BaCeN2 (P63/mmc): theory against experiment

Lattice constant c. Calculations give 12.61 Å with HSE06 and 12.48 Å with GGA-PBEsol. Experiment gives 12.66 Å (X-ray and neutron powder diffraction).

Lattice constant a. Calculations give 3.637 Å with HSE06 and 3.642 Å with GGA-PBEsol. Measurements give 3.651 Å (X-ray and neutron powder diffraction).